First-principles data

* melilite-type Sr<sub>2</sub>MgSi<sub>2</sub>O<sub>7</sub>: LAK a 8.033 Å, unit-cell parameter c 5.190 Å; vs observed: a = 8.01, c = 5.164 Å (powder X-ray diffraction)
* TlGaTe<sub>2</sub> (thallium gallium telluride) (space group No. 140): DFT-r2SCAN a 8.591 Å, unit-cell parameter c 6.885 Å; vs observed: a = 8.43, c = 6.858 Å (TlSe type, 298 K, X-ray powder diffraction)
* tetragonal CsAuCl3 perovskite (space group I4/mmm): DFT (LDA) a 7.147 Å, unit-cell parameter c 10.501 Å; vs observed: a = 7.495, c = 10.88 Å (tetragonal distorted perovskite, powder X-ray diffraction)
* Li<sub>2</sub>EuGeS<sub>4</sub> (space group No. 121): AM05 a 6.515 Å, unit-cell parameter c 7.523 Å; vs observed: a = 6.545, c = 7.696 Å
* In<sub>2</sub>Te<sub>3</sub> (indium telluride) (space group No. 44): DFT-PBE a 4.461 Å, b 13.413 Å, unit-cell parameter c 6.390 Å
* wolframite-type MgMoO<sub>4</sub> (space group No. 13): r2SCAN+rVV10 a 4.675 Å, b 5.676 Å, unit-cell parameter c 4.873 Å, angle β between lattice vectors a and c 89.93 °
* Sb2O3 (space group Fd-3m): HSE06+D3 a 10.974 Å; vs observed: a = 11.152 Å (senarmontite, single crystal, X-ray diffraction)
* InPS<sub>4</sub> (space group No. 82): DFT-PBEsol a 5.658 Å, unit-cell parameter c 8.974 Å; vs observed: a = 5.6, c = 9.02 Å (structure determination)
* spinel ZnSc<sub>2</sub>S<sub>4</sub>: BEEF-vdW a 10.577 Å; vs observed: a = 10.483 Å (spinel)
* half-Heusler HfNiSn (space group F-43m): DFT (LDA) a 5.983 Å; vs observed: a = 6.091 Å (powder XRD)
* MnGa<sub>4</sub> intermetallic (space group No. 229): BLYP a 5.717 Å; vs observed: a = 5.596 Å (cubic PtHg4 type, 300 K, powder X-ray diffraction)
* TlHgCl<sub>3</sub> (thallium mercury chloride) (space group No. 62): DFT-PBEsol a 9.125 Å, b 4.294 Å, unit-cell parameter c 13.888 Å; vs observed: a = 9.16, b = 4.355, c = 14.04 Å (powder X-ray diffraction, on the paper's own axes)
* InAlP<sub>2</sub> (indium aluminum phosphide) (space group No. 122): DFT-r2SCAN a 5.691 Å, unit-cell parameter c 11.327 Å
* cubic Rb<sub>2</sub>S: BLYP a 7.981 Å; vs observed: a = 7.65 Å (antifluorite)
* orthorhombic LaGaO3 (space group Pnma): MS2 a 5.500 Å, b 7.785 Å, unit-cell parameter c 5.508 Å; vs observed: a = 3.89 Å (pseudocubic, pseudocubic cell, on the paper's own axes)
* ZnSeO3 (space group Pbca): DFT-HSE06 a 6.253 Å, b 11.960 Å, unit-cell parameter c 7.388 Å; vs observed: a = 6.225, b = 11.976, c = 7.188 Å (diffraction, on the paper's own axes)
* Cd12Ge17B8O58 (space group P-4): r2SCAN0 a 14.874 Å, unit-cell parameter c 4.676 Å; vs observed: a = 14.928, c = 4.697 Å (293 K, diffraction)
* α-Cd<sub>3</sub>P<sub>2</sub>: r2SCAN-L a 8.828 Å, unit-cell parameter c 12.353 Å; vs observed: a = 8.76, c = 12.3 Å (Zn3P2 type)
* TlTaS<sub>3</sub> (thallium tantalum sulfide) (space group No. 62): LAK a 9.543 Å, b 3.573 Å, unit-cell parameter c 14.797 Å; vs observed: a = 9.228, b = 3.503, c = 14.209 Å (diffraction, on the paper's own axes)
* CsLiSO<sub>4</sub> (space group No. 62): revPBE+D3 a 8.794 Å, b 5.502 Å, unit-cell parameter c 9.667 Å; vs observed: a = 8.82, b = 5.456, c = 9.456 Å (diffraction, on the paper's own axes)
* Eu<sub>3</sub>In<sub>2</sub>P<sub>4</sub> (europium indium phosphide) (space group No. 58): rev-vdW-DF2 a 6.458 Å, b 15.894 Å, unit-cell parameter c 4.292 Å; vs observed: a = 6.699, b = 16.097, c = 4.271 Å (90 K, diffraction, on the paper's own axes)
* CrF<sub>3</sub> (chromium fluoride) (space group No. 167): PBE0 a 5.111 Å, unit-cell parameter c 13.191 Å; vs observed: a = 4.986, c = 13.214 Å (time-of-flight neutron powder diffraction)
* PbBiO2Cl (space group Cmcm): DFT-PBEsol a 5.616 Å, b 12.268 Å, unit-cell parameter c 5.571 Å; vs observed: a = 5.627, b = 12.425, c = 5.575 Å (diffraction, on the paper's own axes)
* ErPt3 (space group Pm-3m): PBE0 a 4.060 Å; vs observed: a = 4.05 Å (ordered Cu3Au type)